WC predicts that the (100) facet of Np [P4/nmm] (slab thickness = 11.4 Å) (remark: doubtful: it includes the strain energy of another functional's geometry) has a surface energy of 2.17 J/m2.
PBEsol gives a (11-20) film of SrCu3 (about 10 Å thick, with Ag for the outermost Cu) a mean distance to the nearest neighbour of 2.628 Å, a height between the outermost atoms of 8.710 Å and a distance from a replaced site to the nearest atom of the rest of the film of 2.565 Å.
HSE06 gives Mg2NdSi2 (magnesium neodymium silicide) [P4/mmm] a theoretical band gap of 0.00 eV.
PBEsol predicts that the (101) facet of W-Rh compound WRh2 [I41/amd] (slab thickness = 7.6 Å) has a work function of 4.65 eV.
MS0 gives Zr5TiN6 (zirconium titanium nitride) [P-6] an energy of formation of -1.49 eV/atom.
LDA predicts that a sheet of SnAt2 [P63mc] (1 ML) has an ionization energy of 5.81 eV.
PET-OMAD-S (machine-learned potential) predicts that the (110) facet of V-In compound V2In [I4/mmm] (slab thickness = 8.9 Å) has a surface energy of 1.72 J/m2.
mBEEF predicts that Vac(V)^{0} in Li7VN4 (lithium vanadium nitride) [P42/nmc] (48-atom supercell) has a net spin moment of the cell of 5 μB and a largest spin moment on one atom of 0.666 μB.
rVV10 predicts that Sn3Se4 (tin selenide) [C2/m] has a lattice constant a of 7.183 Å, a lattice constant b of 4.164 Å, a lattice constant c of 13.37 Å, a density of 5.699 g/cm³, a mean distance to the nearest neighbour of 2.871 Å and a mean distance from Sn to its 6 nearest neighbours of 2.964 Å.
r2SCAN predicts that Al2In2PAsSb2 [Amm2] has a mean electron mass of 0.13 m_e.
PBEsol gives TiNbGe (titanium niobium germanide) [P-62m] a bulk modulus of 173 GPa.
r2SCAN predicts that Hf(Nb) in Ti-Nb-Al compound TiNbAl2 [P4/mmm] (1 out of 8) has a substitution energy of 0.07 eV.
PBEsol predicts that the (101) facet of Zr5Te4 (zirconium telluride) [I4/m] (slab thickness = 10.8 Å) has a surface energy of 1.36 J/m2.
SOGGA gives Bi(Sn) (site 1 of 2) in Ni15Sn4Sb (nickel tin antimonide) [P4/mmm] (with 25% bismuth) (remark: doubtful: the average over energy may be far from the value at the Fermi level itself, and can even change the other way) a density of states within about 0.4 eV of the Fermi level of 0.672 states/eV per atom.
SCAN+rVV10 gives Bi(Sn) (site 2 of 3) in Sn5Te7 (tin telluride) [P-3m1] (1 out of 15) a density of states within about 0.4 eV of the Fermi level of 0.484 states/eV per atom.
PBEsol gives the Fe-Co-Pd compound Fe7Co5Pd2 [P4/mmm] a density of states within about 0.4 eV of the Fermi level of 0.833 states/eV per atom, a spin polarisation near the Fermi level of -60.57 % and a largest spin moment on one atom of 2.874 μB.
r2SCAN gives Re substituting for Ti in LiNbO3-type ZnTiO3 [R3c] (1 in 8) (remark: doubtful: differences from other cells or methods may come from unequal k-meshes, smearings or other settings) a largest spin moment on one atom of 1.627 μB.
As measured, Fe2O3 (α, corundum, R-3c) has an ordered moment of 5 μB (for Fe, approximate, neutron diffraction). r2SCAN predicts that Fe2O3 [R-3c] has a density of states within about 0.4 eV of the Fermi level of 0.284 states/eV per atom, a spin polarisation near the Fermi level of -97.48 % and a largest spin moment on one atom of 0.919 μB.
r2SCAN+rVV10 gives a sheet of Si2Te [Cmcm] (1 layer) a work function of 4.15 eV.
HSE06 predicts that the (11-20) facet of HgZn2S2Se [P3m1] (slab thickness = 6.0 Å) has an ionization energy of 6.36 eV.
BEEF-vdW predicts that the (110) surface of HfIr5Al4 [P4/mmm] (8.4 Å film) (remark: doubtful: it includes the strain energy of another functional's geometry) has a surface energy of 2.24 J/m2.
HSE06 predicts that Ta substituting for Nb (site 1 of 3) in Nb5Ru [C2/m] (1 in 20) has a density of states within about 0.4 eV of the Fermi level of 0.675 states/eV per atom.
HSEsol predicts that the (10-10) facet of Yb-Ni-Al compound YbNiAl [P-62m] (slab thickness = 17.1 Å) has a theoretical band gap of 0.00 eV.
HSE06 gives the (110) facet of BeH2 (beryllium hydride) [I-42d] (slab thickness = 13.9 Å) a distance between the film's outermost nuclei of 13.50 Å and a shortest distance between two atoms of 1.345 Å.
In the lab, undoped Cu3AsS4 (Pmn21) shows a band gap of 1.24 eV. HSE06 predicts that Mo(As) in enargite Cu3AsS4 (1 out of 4) has a theoretical widest gap near the Fermi level of 0.903 eV.
PBEsol predicts that the Gd-Ni-Zn compound GdNiZn [P31m] has a density of states within about 0.4 eV of the Fermi level of 0.721 states/eV per atom, a spin polarisation near the Fermi level of -3.22 % and a largest spin moment on one atom of 6.982 μB.
r2SCAN predicts that InSn2 [I4/mmm] (remark: doubtful) has a mean Fermi velocity of 11.22 10⁵ m/s.
r2SCAN predicts that Ca substituting for Yb (9-fold site) in Yb5Ag3 [Fmmm] (1 in 20) (remark: doubtful: it includes the strain energy of another functional's geometry) has a substitution energy of 0.23 eV.
LDA gives Cd substituting for Si in SiN2 [Pa-3] (1 in 16) (remark: doubtful: it includes the strain energy of another functional's geometry) a substitution energy of 8.41 eV.
In the lab, Ba2Cu2CoO2S2 (I4/mmm) shows a = 4.064, c = 18.887 Å (298 K, time-of-flight neutron powder diffraction). PBEsol predicts that Ba2Cu2CoO2S2 [I4/mmm] has a lattice constant a of 3.851 Å, a lattice constant c of 19.80 Å, a density of 6.298 g/cm³, a mean distance to the nearest neighbour of 2.294 Å and a mean distance from S to its 4 nearest neighbours of 2.360 Å.
MACE-MPA-0 (machine-learned potential) gives Fe6PdPt3Ni4 [P1] a volume of 13.0 Å³/atom.
PET-OMAD-S (machine-learned potential) gives C(N) in In2Ga2NSb3 [C2] (1 out of 4) a substitution energy of 1.73 eV.